We ran GW (G0W0 from PBEsol) on GaAlBN3 (space group No. 156) (under 12 GPa) and found that its calculated VBM–CBM gap is 4.17 eV.
We ran HSE06@PBE on YAl4BN6 (space group No. 156) (under 12 GPa) and found that its calculated VBM–CBM gap is 4.00 eV.
When Cs3Bi (space group No. 225) (in the unit cell of Cs3Sb) is calculated with GW (G0W0 from PBEsol), the calculated VBM–CBM gap is 0.92 eV. When unstrained Cs3Bi (β, Fm-3m) is measured, the band gap is 0.55 eV.
We ran GW (G0W0 from LDA) on zinc blende ScN and found that its calculated VBM–CBM gap is 3.56 eV. Measurements on ScN (Fm-3m) find a band gap of 0.9 eV.
We ran GGA-PBEsol on CdZn7O8 (space group Amm2) (on the lattice of MgZn7O8) and found that its calculated VBM–CBM gap is 0.42 eV.
We ran PBE+D3(BJ) on rock salt BaS and found that its calculated VBM–CBM gap is 2.20 eV. As measured, it has an optical gap of 3.88 eV (at an unstated temperature).
We ran r²SCAN on CaSrTi2O6 (space group P4mm) and found that its calculated VBM–CBM gap is 2.26 eV.
When InGa2Sb3 (space group No. 44) is calculated with r²SCAN, the calculated VBM–CBM gap is 0.15 eV.
When LaGaO3 (space group No. 221) is calculated with SCAN, the calculated VBM–CBM gap is 3.82 eV. When LaGaO3 (Pnma) is measured, the band gap is 4.4 eV.
When W2Mo2S3Se5 (space group P3m1) (+0.75% biaxial strain in the (0001) plane) is calculated with PBE+D3(BJ), the calculated VBM–CBM gap is 0.62 eV.
We ran GW (G0W0 from PBE) on ZrGeO4 (space group No. 65) (uniaxial [100] strain of +3%) and found that its calculated VBM–CBM gap is 2.91 eV.
When Mn5C2 (space group No. 15) (+3% equibiaxial strain in (001), other strain components zero) is calculated with GGA-PBEsol, the calculated VBM–CBM gap is 0.00 eV.